DFT results

1. tetragonal Mg2GeP2Se (#119), temperature: 300: r2SCAN+rVV10 lattice thermal conductivity along the c axis at 300 K (BTE, r2SCAN) 6.81 W/mK, κ_L enhancement of the isotopically pure crystal over natural abundance at 300 K in r2SCAN with van der Waals interactions 5.8 %
2. Mg4ZrN4 (P-1): r2SCAN meta-GGA a-axis lattice thermal conductivity at 300 K (r2SCAN, phonon BTE) 6.41 W/mK, lattice thermal conductivity along the b axis at 300 K (BTE, r2SCAN) 6.74 W/mK, lattice thermal conductivity along the c axis at 300 K (BTE, r2SCAN) 6.31 W/mK, κ-weighted median phonon MFP (r2SCAN, BTE, 300 K) 54.6 nm, isotopically pure average lattice thermal conductivity at 300 K (r2SCAN, BTE) 6.75 W/mK, four-phonon contribution to the total scattering rate of heat-carrying phonons at 300 K (r2SCAN) 13 %
3. orthorhombic K4Cu3O2(BO3) (#62): r2SCAN+U volume per atom 18.1 Å³ per atom
4. murdochite-type PbCu6O8, temperature: 300, grain: 50: Boltzmann equation in r2SCAN+U mean phonon Γ/ω at 300 K (r2SCAN+U BTE) 1.08 %, coherence fraction κ_C/κ_L at 300 K (r2SCAN+U, BTE) 1.80 %
5. orthorhombic scandium aluminate (#36): r2SCAN meta-GGA ΔE_f -3.46 eV atom⁻¹
6. moganite (silica) (#15): HSE06 hybrid DFT theoretical direct gap E_g^dir 7.96 eV; vs observed: SiO2 (P42/mnm): optical gap = 8.75 eV (single crystal, 290 K, optical absorption threshold)
7. wurtzite aluminum phosphide (#186), temperature: 300: HSE06 hybrid DFT BTE-predicted c-direction phonon thermal conductivity κ_ph at 300 K in HSE06 88.84 W/mK; vs observed: AlP (F-43m): thermal conductivity = 0.9 W/(cm K) (300 K)
8. orthorhombic phosphorus pentoxide (#43): r2SCAN meta-GGA shear modulus of elasticity 25 GPa, tensile modulus 64 GPa; vs observed: P2O5 (amorphous): shear modulus = 12.1 GPa, Young's modulus = 31.4 GPa
9. tetragonal Hf6Te3S (#99): DFT (PBEsol) ρ 11.03 g/cm³, E_hull (compound itself excluded from the hull) 47 meV per atom, Fermi-level density of states 0.44 per eV per atom
10. rhombohedral tungsten(III) oxide (#167): r2SCAN+U volume per atom 11.7 Å³ per atom
11. TlNbI3Br2Cl (P1): vdW-DF-cx ΔE_f -0.72 eV atom⁻¹
12. 1T-GeTe2 (P-3m1), (20-21) surface: r2SCAN+D4 work function 4.80 eV
13. rhombohedral Nd6WO12 (neodymium tungsten oxide) (#148): HSE06 hybrid DFT (remark: 4f levels left out) theoretical energy band gap 4.40 eV
14. orthorhombic AuSi2P3 (#36), (1 1 0) face: r2SCAN meta-GGA E_surf 0.44 J/m2
15. monoclinic Hf2TiS6 (hafnium titanium sulfide) (#12): rev-vdW-DF2 volume per atom 21.0 Å³ per atom
16. monoclinic CaDyTiNbO4N2 (#4): Meep, on r2SCAN with the gap of HSE06 extinction ratio of the wire grid at 193 nm 48.1 dB, optical transmission through the wire-grid polarizer (WGP) at 193 nm 27 %
17. hexagonal GaGeAsS (#187): vdW-DF3-opt2 magnetic moment 0.00 μB per atom
18. trigonal Sb2Te (#164): r2SCAN+rVV10 volume per atom 30.1 Å³ per atom
19. Sc2SiBSe (P63/mmc), (11-24) surface: r2SCAN meta-GGA work function 3.54 eV
20. monoclinic TeSe (#12): r2SCAN+rVV10, from the optical spectrum free-carrier plasma frequency ω_p 8.12 eV
21. trigonal Sc4Zr2Tc3Al3 intermetallic (#164), (10-10) face: r2SCAN meta-GGA work function 3.57 eV
22. tetragonal beryllium chloride (#137): r2SCAN+rVV10 theoretical energy band gap 5.74 eV
23. tetragonal tungsten oxytetrafluoride (#79): r2SCAN+rVV10 shear modulus of elasticity 18 GPa, tensile modulus 43 GPa
24. Cu6Sn5 (C2/c): r2SCAN, from the Fermi surface average plasma frequency ω_p 5.76 eV
25. cubic Ni3Ga3Si4 (nickel gallium silicide) (#229): r2SCAN meta-GGA shear modulus of elasticity 63 GPa, tensile modulus 166 GPa
26. tetragonal HgZnSi2P4 (#82): HSE06 hybrid DFT ΔE_f -0.26 eV atom⁻¹
27. BaSrB4C4 (I422): r2SCAN meta-GGA magnetic moment 0.00 μB per atom
28. orthorhombic PbThTe3 (lead thorium telluride) (#70), temperature: 300: r2SCAN meta-GGA lattice thermal conductivity along the c axis at 300 K (BTE, r2SCAN) 0.65 W/mK
29. trigonal Li24B3As3(PO4)8 (#150): HSE06 hybrid DFT theoretical direct gap E_g^dir 1.19 eV, theoretical band gap including spin-orbit coupling 1.18 eV
30. Mn2TiSi (Fm-3m): r2SCAN meta-GGA maximum local magnetic moment 1.33 μ_B, μ_0M 0.49 T, magnitude of the spin polarisation of the Fermi-level density of states 100 %
31. Li6BP(PO4)2 (Pm): r2SCAN+rVV10 theoretical energy band gap 1.31 eV
32. monoclinic MgTe9 (magnesium telluride) (#5), temperature: 300: r2SCAN+rVV10 phonon thermal conductivity κ_ph in the direction where it is highest, from the Boltzmann equation with r2SCAN at 300 K 0.90 W/mK, isotopically pure average lattice thermal conductivity at 300 K (r2SCAN, BTE) 0.77 W/mK, Γ_4ph/Γ_total of heat-carrying phonons at 300 K (r2SCAN, BTE) 7.3 %, κ-weighted median phonon MFP (r2SCAN, BTE, 300 K) 14.3 nm, a-axis lattice thermal conductivity at 300 K (r2SCAN, phonon BTE) 0.88 W/mK, lattice thermal conductivity along the b axis at 300 K (BTE, r2SCAN) 0.75 W/mK